Calculated properties

formula & symmetry & system & method & result & observed \\
\hline
iridium(IV) oxide & P42/mnm, no. 136 & N substitutional on O, site fraction 1/16 & PBE & lattice parameter a 4.543 Å; cell length c 3.186 Å; average nearest-neighbor distance at the 3-coordinate dopant site 1.937 Å; relative change in volume per atom -0.006 % & - \\
silicon(IV) oxide & C2, no. 5 & Al substitutional on Si (site 2 of 4), with 25% aluminum & PBE & lattice parameter a 7.951 Å; cell length b 12.62 Å; cell length c 5.013 Å; average nearest-neighbor distance at the 4-coordinate dopant site 1.753 Å; relative change in volume per atom 9.833 % & - \\
Ga2SeS & P-6m2, no. 187 & Br substitutional on S, with 12.5% bromine & rev-vdW-DF2 & lattice parameter a 3.725 Å; cell length c 15.81 Å; average nearest-neighbor distance at the 3-coordinate dopant site 2.730 Å; relative change in volume per atom 1.556 % & - \\
silver(I) sulfide & Cmcm, no. 63 & - & PBEsol & lattice parameter a 4.646 Å; cell length b 6.950 Å; cell length c 7.205 Å; ρ 7.075 g/cm3; nearest-neighbor distance averaged over all atoms 2.417 Å; minimum interatomic distance 2.390 Å & Ag2S (P21/c): density = 7.23 g/cm³ (298 K) \\
Cs4WSeO6 & P3, no. 143 & - & LDA & lattice parameter a 6.565 Å; cell length c 7.875 Å & - \\
corderoite (Hg3S2Cl2) & I213, no. 199 & As substitutional on S, site fraction 1/8 & r2SCAN & lattice parameter a 9.100 Å; average nearest-neighbor distance at the 3-coordinate dopant site 2.506 Å; relative change in volume per atom 1.550 % & - \\
platinum & Fm-3m, no. 225 & - & r2SCAN & lattice parameter a 3.943 Å & a = 3.923 Å (face-centered cubic) \\
yttrium monoantimonide & F-43m, no. 216 & - & r2SCAN & lattice parameter a 6.940 Å & - \\
In5P3Sb2 & Cm, no. 8 & Te substitutional on P (site 1 of 2), site fraction 1/9 & r2SCAN & lattice parameter a 7.562 Å; cell length b 22.13 Å; cell length c 4.411 Å; average nearest-neighbor distance at the 4-coordinate dopant site 2.919 Å; relative change in volume per atom 3.440 % & - \\
hafnium titanate & Pmc21, no. 26 & - & PBEsol & lattice parameter a 3.849 Å; cell length b 9.296 Å; cell length c 6.130 Å; ρ 4.396 g/cm3; nearest-neighbor distance averaged over all atoms 1.891 Å; minimum interatomic distance 1.788 Å & HfTiO4 (Pbcn): density = 7.21 g/cm³ \\
NbCrN & P4/nmm & - & r2SCAN & lattice parameter a 3.006 Å; cell length c 7.360 Å & a = 3.029, c = 7.36 Å (powder X-ray diffraction) \\
pilsenite (Bi4Te3) & R-3m, no. 166 & - & PBE+D3(BJ) & lattice parameter a 4.446 Å; cell length c 41.49 Å & a = 4.43, c = 41.87 Å (laitakarite type) \\